Calculations on MnZn2F6 (space group C2/m) with r2SCANh yield a formation energy per atom of -2.74 eV/atom.

Calculations on Zr3Te2Cl6 (space group P-3m1) (no spin) with r2SCAN+rVV10 yield a formation energy per atom of -1.81 eV/atom.

Calculations on ZnRbP (space group P63/mmc) with r2SCAN+rVV10 yield a formation energy per atom of -0.55 eV/atom.

With r2SCAN meta-GGA, we obtain for Co4Fe3Sc (space group Im-3m) a formation energy per atom of -0.19 eV/atom.

Calculations on Zr6Bi2P (space group P-62m) with r2SCAN meta-GGA yield a formation energy per atom of -0.70 eV/atom.

Calculations on Mo2CrScBa4O12 (space group R-3m) with r2SCAN meta-GGA yield a formation energy per atom of -2.92 eV/atom.

With r2SCAN meta-GGA, we obtain for ZnCd3S4 (space group I-42m) a formation energy per atom of -0.84 eV/atom.

With r2SCAN meta-GGA, we obtain for BeGe2O5 (space group Pnnm) a formation energy per atom of -2.06 eV/atom.

With r2SCAN meta-GGA, we obtain for KSb (space group Pnma) a formation energy per atom of -0.54 eV/atom. In experiments on KSb (P21/c), the formation enthalpy is -83 kJ/mol, or -0.43 eV/atom (298 K, thermochemical tables).

With rev-vdW-DF2, we obtain for SbTe4 (space group C2/m) a formation energy per atom of 0.00 eV/atom.

With r2SCAN+U, we obtain for Ti3Mn2GeO12 (space group C2/m) a formation energy per atom of -2.57 eV/atom.

Calculations on Bi4Al3In (space group I-42m) with r2SCAN meta-GGA yield a formation energy per atom of -0.02 eV/atom.

Calculations on HgVO3 (space group P-1) with HSEsol yield a formation energy per atom of -1.81 eV/atom.

Calculations on Bi3TeSe6 (space group P21/m) with r2SCAN+rVV10 yield a formation energy per atom of -0.26 eV/atom.

Calculations on Sc7S8 (space group Fm-3m) with r2SCAN meta-GGA yield a formation energy per atom of -2.19 eV/atom.

With HSE06 hybrid DFT, we obtain for BaAuTiTaO6 (space group F-43m) a formation energy per atom of -2.46 eV/atom.

With r2SCAN+rVV10, we obtain for Ga2CdGeSb4 (space group I-4) a formation energy per atom of -0.07 eV/atom.

With HSE06+D3, we obtain for BeIBr (space group Pna21) a formation energy per atom of -0.83 eV/atom.

Calculations on PdYGeSi (space group Cmcm) with r2SCAN+rVV10 yield a formation energy per atom of -0.81 eV/atom.

Calculations on GeSbTe3 (space group R3m) with r2SCAN+D4 yield a formation energy per atom of -0.06 eV/atom.

With r2SCAN meta-GGA, we obtain for LuHfCN (space group P4/mmm) a formation energy per atom of -1.51 eV/atom.

With HSE06 hybrid DFT, we obtain for Ge7Si5 (space group P31m) a formation energy per atom of 0.03 eV/atom.

With HSE06 hybrid DFT, we obtain for PtPdAg2S4 (space group Pbam) a formation energy per atom of -0.32 eV/atom.

With r2SCAN+rVV10, we obtain for Si3C2 (space group I41/amd) a formation energy per atom of 0.01 eV/atom.

With r2SCAN meta-GGA, we obtain for Hg9Na2Rb3 (space group Immm) a formation energy per atom of -0.27 eV/atom.

Calculations on cubic Th3P4-type trititanium tetranitride with r2SCAN meta-GGA yield a formation energy per atom of -1.48 eV/atom.

Calculations on Te3Se3 (space group R3) with r2SCAN meta-GGA yield a formation energy per atom of -0.01 eV/atom.

With HSE06 hybrid DFT, we obtain for Al4ZnP4S (space group R3m) a formation energy per atom of -0.78 eV/atom.

With r2SCAN meta-GGA, we obtain for In5Te4Br (space group I4/mmm) a formation energy per atom of -0.43 eV/atom.

With r2SCAN+rVV10, we obtain for WTaSi4 (space group P4/mmm) a formation energy per atom of -0.37 eV/atom.

With r2SCAN+U, we obtain for Rh3Fe2LiO8 (space group R-3m) a formation energy per atom of -1.38 eV/atom.

Calculations on MoBO3 (space group R-3c) with r2SCANh yield a formation energy per atom of -2.23 eV/atom.